sanmartinite (ZnWO₄), +2% axial strain along [010] at fixed cross-section by MACE-MPA-0+D3(BJ) (machine-learned potential) (remark: without LO-TO splitting) -> highest-frequency Γ mode without LO–TO splitting 845 cm-1 [experiment: unstrained ZnWO4 (P2/c): highest zone-centre phonon = 906 cm⁻¹ (Raman spectroscopy)]
MoRu₂Zn [No. 225], at p = 10 GPa by LDA (remark: without LO-TO splitting) -> highest-frequency Γ mode without LO–TO splitting 250 cm-1
RbCsPtC2 [P3m1] by PET-MAD-S 1.6 (machine-learned potential) (remark: without LO-TO splitting) -> highest-frequency Γ mode without LO–TO splitting 1794 cm-1
PbSe [No. 186] by rVV10 (remark: without LO-TO splitting) -> highest-frequency Γ mode without LO–TO splitting 170 cm-1
SrW₂Si₂C [No. 123] by SOGGA11 (remark: without LO-TO splitting) -> highest-frequency Γ mode without LO–TO splitting 602 cm-1
ZnIn₃AsTe₄ [No. 1] by GGA-PBEsol (remark: without LO-TO splitting) -> highest-frequency Γ mode without LO–TO splitting 221 cm-1
Ge [No. 55] by GGA-PBEsol (remark: without LO-TO splitting) -> highest-frequency Γ mode without LO–TO splitting 299 cm-1 [experiment: Ge (Fd-3m): highest zone-centre phonon = 301 cm⁻¹ (Raman spectroscopy)]
CaZrO3 [R-3] by PET-OMat-S (machine-learned potential) (remark: without LO-TO splitting) -> highest-frequency Γ mode without LO–TO splitting 625 cm-1
CoNiSn4 [R-3m] by HSE12s (remark: without LO-TO splitting) -> highest-frequency Γ mode without LO–TO splitting 205 cm-1
Sr₂SnPbSi [No. 6], (010) biaxial strain, ε = -1.2% by GGA-PBEsol (remark: without LO-TO splitting) -> highest-frequency Γ mode without LO–TO splitting 290 cm-1
CaO, (110) biaxial strain, ε = -2% by BLYP+D3 (remark: without LO-TO splitting) -> highest-frequency Γ mode without LO–TO splitting 337 cm-1 [experiment: unstrained CaO (Fm-3m): highest zone-centre phonon = 295 cm⁻¹ (infrared dielectric response)]
ordered Rb₀.₅Na₀.₅InBr₂ [No. 10] by GGA-PBEsol (remark: without LO-TO splitting) -> highest-frequency Γ mode without LO–TO splitting 118 cm-1
W₂Ru₃Cu₃ [No. 38] by PET-OMAD-S (machine-learned potential) (remark: without LO-TO splitting) -> highest-frequency Γ mode without LO–TO splitting 263 cm-1
NiSn [No. 194] by SG4 (remark: without LO-TO splitting) -> highest-frequency Γ mode without LO–TO splitting 264 cm-1
Hg₂Cd₄S₃Se₃ [No. 156], lattice fixed to that of Hg₂Zn₄S₃Se₃ by r²SCAN (remark: without LO-TO splitting) -> highest-frequency Γ mode without LO–TO splitting 353 cm-1
FeRhCoSi [No. 216], +2% axial strain along [001] at fixed cross-section by MACE-MPA-0 (machine-learned potential) (remark: without LO-TO splitting) -> highest-frequency Γ mode without LO–TO splitting 265 cm-1
Ag2CuRu [I-4m2] by GGA-PBEsol (remark: without LO-TO splitting) -> highest-frequency Γ mode without LO–TO splitting 220 cm-1
BaAg₂SiTe₄ [No. 23] by GGA-PBEsol (remark: without LO-TO splitting) -> highest-frequency Γ mode without LO–TO splitting 347 cm-1
Pb3ZnSe2Te2 [R3m] by HSE06 (remark: without LO-TO splitting) -> highest-frequency Γ mode without LO–TO splitting 153 cm-1
tetragonal YC₂ [No. 139], (001) biaxial strain, ε = +1% by HSE06 (remark: without LO-TO splitting) -> highest-frequency Γ mode without LO–TO splitting 1722 cm-1
ordered In₀.₇₅Al₀.₂₅P [No. 121] by r²SCAN (remark: without LO-TO splitting) -> highest-frequency Γ mode without LO–TO splitting 416 cm-1
TlAl₃P₄ [No. 156] by PET-OMat-S (machine-learned potential) (remark: without LO-TO splitting) -> highest-frequency Γ mode without LO–TO splitting 443 cm-1
ordered Sn₀.₂₅Ge₀.₇₅S₀.₂₅Se₀.₇₅ [No. 160] by PET-OMat-S (machine-learned potential) (remark: without LO-TO splitting) -> highest-frequency Γ mode without LO–TO splitting 237 cm-1
ordered NaGaS₀.₅Se₁.₅ [No. 5] by HSE06 (remark: without LO-TO splitting) -> highest-frequency Γ mode without LO–TO splitting 354 cm-1
PbSnSSe [No. 160], at p = 1 GPa by GGA-PBEsol (remark: without LO-TO splitting) -> highest-frequency Γ mode without LO–TO splitting 229 cm-1
MnCuAl [No. 129] by GGA-PBEsol (remark: without LO-TO splitting) -> highest-frequency Γ mode without LO–TO splitting 353 cm-1
BaPt₂Zn₂ [No. 139] by PET-OMAD-S (machine-learned potential) (remark: without LO-TO splitting) -> highest-frequency Γ mode without LO–TO splitting 178 cm-1
Ti₃VIn₂ [No. 123], at p = 10 GPa by SOGGA11 (remark: without LO-TO splitting) -> highest-frequency Γ mode without LO–TO splitting 283 cm-1
ScPt5Al2 [I4/mmm], on the lattice of YPt5Al2 by HSE06 (remark: without LO-TO splitting) -> highest-frequency Γ mode without LO–TO splitting 337 cm-1
CsGeSbBr₆ [No. 149] by GGA-PBEsol (remark: without LO-TO splitting) -> highest-frequency Γ mode without LO–TO splitting 191 cm-1
SrPt₂Al₉ [No. 191] by HSE06 (remark: without LO-TO splitting) -> highest-frequency Γ mode without LO–TO splitting 513 cm-1
Ga₂SSe₂ [No. 44] by GGA-PBEsol (remark: without LO-TO splitting) -> highest-frequency Γ mode without LO–TO splitting 374 cm-1